formula & symmetry & observed & theory & volume [Å³/atom] \\
\hline
CaPt4Bi & F-43m & - & r2SCAN & 18.8 \\
Ag$_{4}$Mg$_{2}$Ni$_{3}$O$_{8}$ & P2/m, monoclinic & - & r2SCAN & 11.5 \\
K$_{2}$GdF$_{5}$ & I4mm, tetragonal & - & r2SCAN+rVV10 & 27.9 \\
ScMnSb$_{2}$ & P$\bar{3}$m1, trigonal & - & r2SCAN & 23.8 \\
NbNi$_{2}$Si$_{2}$ & I4/mmm, tetragonal & - & r2SCAN & 12.8 \\
Y$_{3}$MnNi$_{8}$ & R$\bar{3}$m, rhombohedral & - & r2SCAN & 14.6 \\
cesium monoantimonide & P2$_{1}$2$_{1}$2$_{1}$, orthorhombic & volume = 46.16 Å³/atom (diffraction) & r2SCAN+D3 & 46.7 \\
Ca$_{2}$CoH$_{5}$ & I4mm, tetragonal & - & r2SCAN & 10.7 \\
GaOF & P41212 & - & r2SCAN & 11.1 \\
Pd4Sn7Bi & R3m & - & r2SCAN & 23.2 \\
ThIrAl & Pnma, orthorhombic & - & PBE & 20.8 \\
trimanganese tetroxide & Cmmm, orthorhombic & Mn3O4 (I41/amd): volume = 11.21 Å³/atom (diffraction) & r2SCAN+U & 11.7 \\